First-principles data

orthorhombic YPdAu$_4$ (Cmcm)
functional: SG4
formation enthalpy: -0.51 eV/atom

CsBrCl2 (P63/mmc), +3% biaxial strain in the (0001) plane
functional: PBEsol
remark: doubtful
hole effective mass m$_h$* harmonically averaged over directions: 2.117 m0

Y3FeInS7 (P63)
functional: r²SCAN
K$_0$: 68 GPa

hexagonal Gd2O3 (P-3m1)
functional: MACE-MPA-0 (machine-learned potential)
mean atomic volume: 14.4 Å3/atom
experiment: Gd2O3 (Ia-3): volume = 15.80 Å³/atom (293 K, diffraction)